Simulation summary

r²SCAN gives GeSi7 (space group P-43m) a bulk modulus B of 94 GPa.
PET-OMat-S (machine-learned potential) predicts that SnAuNi2 (space group P4/mmm, No. 123) has a bulk modulus B of 145 GPa.
PBE gives In3Sb2As (space group I-4m2) a bulk modulus B of 40 GPa.
SevenNet-l3i5 (machine-learned potential) gives NiO (space group R-3m) a bulk modulus B of 159 GPa. Experiment gives it a bulk modulus of 203 GPa (powder, synchrotron x-ray diffraction to 8 GPa).
PET-OMAD-S (machine-learned potential) gives Li3Mg (space group Fm-3m) a bulk modulus B of 19 GPa.
r²SCAN predicts that simple cubic Bi (space group Pm-3m, No. 221) has a bulk modulus B of 52 GPa. In experiments on Bi (R-3m), the bulk modulus is 31.3 GPa (293 K).
PET-OMat-S (machine-learned potential) gives Al3Ga3P5Sb (space group P3m1, No. 156) a bulk modulus B of 69 GPa.
MACE-MPA-0 (machine-learned potential) predicts that Sn2Ag5Pd (space group Pmm2, No. 25) has a bulk modulus B of 72 GPa.
PBE predicts that Mg4S2SeTe (space group P3m1) has a bulk modulus B of 46 GPa.
PBEsol predicts that Co2RhTa (space group P4/mmm, No. 123) has a bulk modulus B of 278 GPa.
PBE predicts that fcc Pd has a bulk modulus B of 170 GPa. When it is measured, the bulk modulus is 195 GPa (corrected for zero-point effects).
PBEsol gives Mg2CdCaS4 (space group Cm) a bulk modulus B of 52 GPa.
PET-OMAD-S (machine-learned potential) predicts that sulvanite-type TaCu3S4 (space group P-43m, No. 215) (same cell size and shape as Cu3TaSe4) has a bulk modulus B of 28 GPa.
PET-OMAD-S (machine-learned potential) predicts that rock salt PbTe (space group Fm-3m, No. 225) has a bulk modulus B of 39 GPa. In experiments on it, the bulk modulus is 41 GPa (cubic, polycrystal, 293 K).
PET-OMat-S (machine-learned potential) predicts that ZnCd2MgS4 (space group P3m1, No. 156) has a bulk modulus B of 56 GPa.
PBEsol predicts that AlB2-type YB2 (space group P6/mmm) has a bulk modulus B of 173 GPa.